Calculated properties

1. elpasolite Na<sub>2</sub>LiAlH<sub>6</sub>, +2% strain along [110], no Poisson relaxation: r2SCAN theoretical VBM–CBM gap 3.25 eV
2. zinc-blende Si<sub>0.5</sub>Ge<sub>0.5</sub> (#216), external pressure of 4 GPa: GW (G₀W₀@LDA) theoretical VBM–CBM gap 0.91 eV [measured: Si0.5Ge0.5 (alloy, amorphous): optical gap 1.45 eV (film, hydrogenated a-Si,Ge:H, about 50 at.% Ge, glow discharge, Tauc plot)]
3. layered perovskite RbLaTa<sub>2</sub>O<sub>7</sub>, ε<sub>biax</sub> = +1% in the (110) plane: PBEsol theoretical VBM–CBM gap 2.20 eV [measured: RbLaTa2O7 (P4/mmm): optical gap 3.88 eV (roughly, at an unstated temperature, from a Tauc plot, on a powder)]
4. hexagonal MgB<sub>2</sub>, uniaxial strain ε = +4.5% along [1-100]: PBE theoretical VBM–CBM gap 0.00 eV [measured: unstrained MgB2 (P6/mmm): band gap 0 eV (a metal, no gap)]